Calculated properties

compound  space group  case  functional  remark  result  measured
ordered AgCl0.5Br0.5  Amm2  -  PBEsol  -  calculated band gap 0.28 eV  -
CoPtCu6 intermetallic  P-6m2  -0.75% (0001) biaxial strain  MACE-MPA-0 (machine-learned potential)  -  volume 12.3 Å³/atom  -
NbW2Si6  C222  -  LDA  -  density of states within about 0.2 eV of the Fermi level 0.248 states/eV per atom  -
CrHI  P63/mmc  -  SevenNet-0 (machine-learned potential)  -  lowest optical phonon at the zone centre (negative if imaginary) 44.06 cm⁻¹  -
cubic barium titanate  Pm-3m  -  PBE  doubtful: it includes the strain energy of another functional's geometry  energy relative to the R3m structure 10.91 meV/atom  -
ordered AuAl1.25Ga0.75  P-42m  P-42m-type order, 58% pairs of dissimilar atoms  optB88-vdW  doubtful: it includes the strain energy of another functional's geometry  energy relative to the P-43m order 2.088 meV/atom  -
LaYSc2O6  P-3m1  +3.6% shear strain between [11-20] and [0001]  PBEsol  -  energy relative to the unstrained cell 4.656 meV/atom; shear stress 2.950 GPa  -
CrMoO6 (chromium molybdenum oxide)  Imma  at a pressure of 4.5 GPa  r²SCAN  -  volume 13.0 Å³/atom  -
ordered Hf0.5Zr0.5O2  Pc  +1.6% (001) biaxial strain, out-of-plane dimension fixed  PBEsol  -  electron effective mass 2.15 m_e  -
vacancy-ordered double perovskite Cs2PtCl6  Fm-3m  -0.75% biaxial strain in the (001) plane  PBEsol  -  calculated smallest direct gap 1.920 eV  unstrained Cs2PtCl6 (Fm-3m): optical gap = 2.16 eV (powder)
Pb2SrCaTi4O12  I4/mmm  -  PBE0  -  calculated band gap 4.00 eV  -
Ta2Si4C3Ge3  P3m1  -  SevenNet-0 (machine-learned potential)  doubtful: it includes the strain energy of another functional's geometry  formation energy 0.14 eV/atom  -